At the PET-OMat-S (machine-learned potential) level, L10 PtZn (#123) shows a G_VRH of 63.39 GPa, an isotropic Young's modulus in the Voigt–Reuss–Hill (VRH) scheme of 169.3 GPa, an elastic constant C11 of 279.4 GPa, an elastic constant C12 of 100.4 GPa, an elastic constant C13 of 145.2 GPa and an elastic constant C33 of 205.7 GPa. At the MACE-MPA-0 (machine-learned potential) level, Au1 Co1 La1 Ta1 (#38) shows an enthalpy of formation of -0.04 eV/atom. According to DFT (PBEsol), a freestanding sheet of S4 Se2 Sn3 (-0.75% uniaxial strain in its plane, at right angles to a shortest lattice vector) has a CBM effective mass of 0.34 m_e. According to DFT-LDA, TaWGe2Si2 (C2/m) (+3% biaxial strain in the (010) plane) (remark: doubtful: the k-mesh, or the interpolation on it, may be too coarse) has a near-Fermi-level density of states (DOS, window half-width ≈ 0.2 eV) of 0.277 states/eV per atom. At the PET-OMAD-S+D3(BJ) (machine-learned potential) level, CdI2-type HfSe2 shows a minimum optical phonon frequency ω_min at the Γ point (imaginary modes negative) of 105.6 1/cm. According to DFT (PBE), GaAlN2 (Cm) (-2.4% biaxial strain in the (100) plane) has a CBM effective mass of 0.25 m_e. At the PBE+D3(BJ) level, Te2 Zr1 (#164) shows a near-Fermi-level density of states (DOS, window half-width ≈ 0.2 eV) of 0.336 states/eV per atom, an average band velocity magnitude at EF of 5.392 10⁵ m/s, a direction-averaged Drude plasma frequency of 3.203 eV, a ħω_p,ab of 3.598 eV, a Drude ħω_p (c-axis component) of 2.212 eV and a directionally averaged resistivity–mean free path product of 27.87 10⁻¹⁶ Ω m². Experiment gives AuCd (Pm-3m) a volume of 18.30 Å³/atom (diffraction). At the PBE+D4 level, β-AuCd shows an atomic volume of 18.6 Å3/atom.